DFT results

When AgCoCu3 [R3m, rhombohedral] is calculated with HSE03, the computed band gap is 0.00 eV.
We ran DFT-LDA on wurtzite indium monoarsenide (biaxial ε_∥ = -4.5%, (0001) plane) and found that its computed band gap is 0.00 eV. Experimentally, InAs (wurtzite, P63mc) has a band gap of 0.44 eV (nanostructure, 300 K, polarized photocurrent spectroscopy).
When AlCu2Ti [Fm-3m, cubic] (-1.5% [110] uniaxial strain) is calculated with HSE06 hybrid DFT, the computed band gap is 0.00 eV.
When AlBiO6Sr2 [I4/m, tetragonal] is calculated with DFT (PBEsol), the computed band gap is 0.93 eV.
When N3TaW2 [R32, rhombohedral] is calculated with HSE06 hybrid DFT, the computed band gap is 0.00 eV.
We ran GW (G0W0@HSE06) on Ga4InN5 [I-4m2, tetragonal] and found that its computed band gap is 2.41 eV. As measured, In0.20Ga0.80N (alloy, P63mc) has a band gap of 2.4 eV (film, 298 K, n-type, corrected for Fermi energy using interpolated electron mass, resonant Raman scattering).
When IrLa [R-3m, rhombohedral] (cell parameters taken from LaCo) is calculated with HSE06 hybrid DFT, the computed band gap is 0.00 eV.
When Ti2FeSn3 [Cmmm] is calculated with DFT (PBEsol) (remark: not the ground state), the computed band gap is 0.00 eV.
When AcAlLi2SSe2Te [P1, triclinic] is calculated with mBJ, the computed band gap is 2.79 eV.
When Ge2LaMgPt [I-4m2, tetragonal] is calculated with WC, the computed band gap is 0.00 eV.
When AuFRaSe [P4/nmm, tetragonal] (cell parameters taken from RaAuSF) is calculated with HSE06 hybrid DFT, the computed band gap is 1.19 eV.
When rutile tin(IV) oxide [P42/mnm, tetragonal] ([100]–[001] shear strain: +4.5%) is calculated with HSE06 hybrid DFT, the computed band gap is 2.78 eV. When unstrained SnO2 (P42/mnm) is measured, the band gap is 3.6 eV (0 K).
When ScCuSe2 [C2/m] is calculated with SCAN0, the computed band gap is 2.42 eV.
When Cd4HgS2Se3 [R3m, rhombohedral] is calculated with HSE06 hybrid DFT, the computed band gap is 1.16 eV.
When InAlN2 [R-3m] (+0.8% biaxial strain in the (11-20) plane) is calculated with DSH, the computed band gap is 2.99 eV. In experiments on Al0.5In0.5N (alloy, wurtzite, P63mc), the optical gap is 2.56 eV (film, sputtered on sapphire, degenerate n-type 10^20-10^21 cm-3, Burstein-Moss shifted).
When InO4Rb2Tl [P2/m, monoclinic] is calculated with r²SCAN+D4, the computed band gap is 1.71 eV.
We ran HSE06 hybrid DFT on wurtzite magnesium selenide and found that its computed band gap is 3.67 eV. Measurements on MgSe (zincblende, F-43m) find a band gap of 4.0 eV.
When Cd3Zn4Se7 [R3m] is calculated with r²SCAN+rVV10, the computed band gap is 1.19 eV.
We ran CAM-B3LYP on Br3Cl2ILi6 [P1, triclinic] and found that its computed band gap is 8.47 eV.
We ran HSEsol on C2GeTa4Zn [P-6m2, hexagonal] (cell parameters taken from V4ZnGeC2) and found that its computed band gap is 0.00 eV.
When CuInS4Si [I-4, tetragonal] is calculated with DFT (PBEsol), the computed band gap is 1.52 eV.
We ran LAK on Co4FeNi [P3m1, trigonal] and found that its computed band gap is 0.00 eV.
When BaAuAgGe2 [I-4m2] is calculated with HSE03, the computed band gap is 0.00 eV.
When double perovskite Ba2ILiO6 is calculated with HSE06 hybrid DFT, the computed band gap is 4.41 eV.
When NbO4Sr2 [I4/mmm, tetragonal] (+2% [110] uniaxial strain) is calculated with HSE06 hybrid DFT, the computed band gap is 0.00 eV.
We ran r2SCAN meta-GGA on galena (lead monosulfide) [Fm-3m, cubic] (biaxial ε_∥ = +2%, (111) plane) and found that its computed band gap is 0.49 eV. Experiment gives unstrained PbS (Fm-3m) a band gap of 0.4 eV (bulk).
We ran GW (G0W0@r²SCAN) on Mg2O3Zn [I4/mmm, tetragonal] (+1.2% [110] uniaxial strain) and found that its computed band gap is 4.78 eV.
We ran DFT-LDA on copper(I) dicyanamide [Cmcm, orthorhombic] and found that its computed band gap is 2.34 eV.
We ran DFT (PBEsol) on AsGaSSe3 [P1, triclinic] (cell parameters taken from InAsSSe3) and found that its computed band gap is 0.88 eV.
When Br2Cl4Rb2Zr [I4/mmm, tetragonal] (cell parameters taken from Rb2TiCl4Br2) is calculated with HSE06 hybrid DFT, the computed band gap is 4.22 eV. In the lab, unstrained Br2Cl4Rb2Zr (alloy, Fm-3m) shows an optical gap of 3.78 eV (optical band gap).
When O8P2SrZr [C2/m, monoclinic] is calculated with HSE06 hybrid DFT, the computed band gap is 5.88 eV.
When InGa3P2Sb2 [Pm] (-4.5% uniaxial strain along [100]) is calculated with HSEsol, the computed band gap is 0.00 eV.